Simulation summary

tetragonal KBTiO4 in I-4, no. 82 | r2SCAN | energy of formation -2.85 eV/atom
monoclinic Ga2Al2Bi3Sb in C2, no. 5 | r2SCAN | mean distance from Bi to its 4 nearest neighbours 2.749 Å | mean distance from Sb to its 4 nearest neighbours 2.682 Å
CeAg2Ga in Fm-3m | HSE06 | lowest optical phonon at the zone centre (negative if imaginary) 86.34 cm⁻¹
tetragonal K4OBrI in I4mm, no. 107 | HSE06 | volume 33.9 Å³/atom
rhombohedral NiAu5Sn6 in R-3, no. 148 | PBEsol | energy of formation -0.21 eV/atom
B2NP in Pmc21 | PBEsol | bulk modulus 235 GPa
cubic CaAg2In in Fm-3m, no. 225 | TM (remark: doubtful) | mean Fermi velocity 7.784 10⁵ m/s
orthorhombic Rh2Ni3 in Immm, no. 71, -1.5% biaxial strain in the (100) plane | PBEsol (remark: doubtful: two programs disagree under PBEsol) | mean in-plane stress, positive in tension -5.369 GPa
tetragonal Au2ScBO4 in I-4, no. 82 | SevenNet-0 (machine-learned potential) | lowest optical phonon at the zone centre (negative if imaginary) -77.67 cm⁻¹
ScY2AlO6 in C2/m | HSE06 | calculated smallest direct gap 5.891 eV | hole mass (harmonic mean over directions) 1.040 m_e
L12 Ni3Al, +1.6% biaxial strain in the (001) plane | AM05 | density of states within about 0.2 eV of the Fermi level 0.988 states/eV per atom | mean Fermi velocity 2.271 10⁵ m/s | spin polarisation near the Fermi level -32.54 % | largest spin moment on one atom 0.222 μB | energy relative to the unstrained cell 3.342 meV/atom | mean in-plane stress, positive in tension 2.935 GPa; vs experiment: unstrained Ni3Al (cubic Cu3Au type (L1_2), Pm-3m): ordered moment 0.075 μB (for Ni, magnetisation)
SnPSe in Immm | HSE06 | volume 29.3 Å³/atom
tetragonal CaAg2GaS4 in I-42m, no. 121 | MACE-MPA-0 (machine-learned potential) | energy of formation -0.75 eV/atom
antiperovskite Co3CuN | PBEsol+DMFT | largest lasting moment of a d shell in the paramagnet 0.869 μB | largest instantaneous moment of a d shell 1.601 μB | mass enhancement of the quasiparticles 2.927
TiV2Si6 in C222, on the lattice of TiNb2Si6 | PBEsol | electron-phonon coupling constant λ 0.240 | electrons' mean free path at 300 K 10.02 nm
trigonal ScCu3Al2O6 in P-3m1, no. 164 | PBEsol | bulk modulus 166 GPa
tetragonal InSn in P4/mmm, no. 123, +1% uniaxial strain along [100] | PBEsol (remark: doubtful: the k-mesh, or the interpolation on it, may be too coarse; without LO-TO splitting) | top optical phonon 96 cm-1
Hf2InC MAX phase | vdW-DF-cx | density of states within about 0.2 eV of the Fermi level 0.251 states/eV per atom
orthorhombic Al3PSb2 in Pmm2, no. 25 | mBJ | calculated smallest direct gap 1.111 eV
orthorhombic MgIr3 in Imm2, no. 44, -0.75% biaxial strain in the (001) plane | PET-OMat-S (machine-learned potential) | volume 14.6 Å³/atom
monoclinic Ti2MoSi2 in C2/m, no. 12 | r²SCAN+SOC | volume 14.7 Å³/atom
cubic CoInSb in F-43m, no. 216 | HSE06 | calculated band gap 0.00 eV
rhombohedral RaSrSTe in R3m, no. 160 | PBEsol | static permittivity 13.3
cubic YRhTe in F-43m, no. 216, -1.6% biaxial strain in the (111) plane | HSE06 | calculated smallest direct gap 0.894 eV